crystal; space group; system; method; average volume per atom [Å³/atom]; experiment
Ti3Ir2Ga3; P-62m; -; PET-OMAD-S (machine-learned potential); 15.4; -
K6 O2 S1; #162; -; SCAN; 30.4; -
RbMg4P2As; P4/mmm; +3.6% uniaxial strain along [100]; LDA; 24.2; -
pyrophyllite dehydroxylate (Al2Si4O11); -; -; HSE06+D3(BJ); 12.7; volume = 13.02 Å³/atom (diffraction)